Calculated properties

1. tetragonal Mg2Bi (I4/mmm, no. 139): PBE+D3(BJ)+SOC density of states within about 0.2 eV of the Fermi level 0.438 states/eV per atom, mean Fermi velocity 8.626 10⁵ m/s
2. cubic Cr (chromium metal) (Im-3m, no. 229): DFT-PBEsol volume 11.2 Å³ per atom; vs measured: volume 11.99 Å³/atom (diffraction)
3. rhombohedral Y2Sc5N7 (R-3m, no. 166), +3% equibiaxial strain in (0001): DFT (LDA) (remark: doubtful) energy relative to the unstrained cell 28.48 meV/atom
4. orthorhombic CsAu2I3 (Cmcm, no. 63): PET-OMat-S (machine-learned potential) lowest optical phonon at the zone centre (negative if imaginary) -34.26 cm⁻¹
5. orthorhombic Ni5AuSn2 (Amm2, no. 38): PET-OMat-S (machine-learned potential) lowest optical phonon at the zone centre (negative if imaginary) 63.19 cm⁻¹
6. ScGaP (P-62m): PET-OMat-S (machine-learned potential) lowest optical phonon at the zone centre (negative if imaginary) -85.24 cm⁻¹
7. LaAsO4 (I41/amd), at 4 GPa: DFT (LDA) static dielectric constant 10.2
8. tetragonal ScIrSi3 (I4mm, no. 107), +1.5% strain applied along the [110] axis: DFT-PBEsol theoretical band gap 0.00 eV
9. trigonal Hg3STe2 (P3m1, no. 156): DFT-PBEsol (remark: doubtful) lattice constant c 10.94 Å
10. rhombohedral ordered Cd0.125Zn0.875Te (R3m, no. 160), +1% equibiaxial strain in (0001): bond-order (force field) volume 28.4 Å³ per atom
11. tetragonal SrCaCu2Se4 (P4/mmm, no. 123), -1.5% equibiaxial strain in (100): DFT-PBE theoretical band gap 0.00 eV
12. cubic FePb2TaO6 (Fm-3m, no. 225), -3% strain applied along the [001] axis: DFT-PBE (remark: not the ground state) largest spin moment on one atom 3.990 μB, energy relative to the unstrained cell 6.617 meV/atom, uniaxial stress, positive in tension -5.406 GPa; vs measured: unstrained FePb2TaO6 (alloy, R3m): ordered moment 3.08 μB (for Fe, 10 K, neutron powder diffraction)